TmFeO3 (Pnma): theory against experiment

Density: expt.: 8.15 g/cm³ (orthorhombic perovskite); 8.155 g/cm³ (single crystal, X-ray density, X-ray diffraction) | calculated: DFT-HSE06 8.3 g/cm³; r2SCAN+U+rVV10 8.34 g/cm³; DFT-r2SCAN 8.32 g/cm³; r2SCAN+U 8.27 g/cm³
Volume: expt.: 11.10 Å³/atom (diffraction) | calculated: DFT-PBEsol 10.65 Å³/atom; RPBE 11.49 Å³/atom; r2SCAN+U 10.96 Å³/atom; DFT-PBE 11.13 Å³/atom; PBE+U 11.3 Å³/atom; r2SCAN+U+rVV10 10.86 Å³/atom; revPBE 11.39 Å³/atom; DFT-HSE06 10.91 Å³/atom; DFT (LDA) 9.51 Å³/atom; PBE0 10.91 Å³/atom; r2SCAN+D3 10.8 Å³/atom; HSE06+D3 10.69 Å³/atom; r2SCANh 10.83 Å³/atom; DFT-r2SCAN 10.88 Å³/atom
Magnon bandwidth: expt.: 60 meV (highest magnon energy, roughly, at 7 K, by inelastic neutron scattering, on a single crystal) | calculated: DFT-r2SCAN 95 meV
Transverse speed of sound: expt.: 3450 m/s, or 3.45 km/s (from domain-wall velocity plateau) | calculated: r2SCAN+U 3.36 km/s
Longitudinal speed of sound: expt.: 6.2 km/s (from domain-wall velocity anomaly) | calculated: r2SCAN+U 6.27 km/s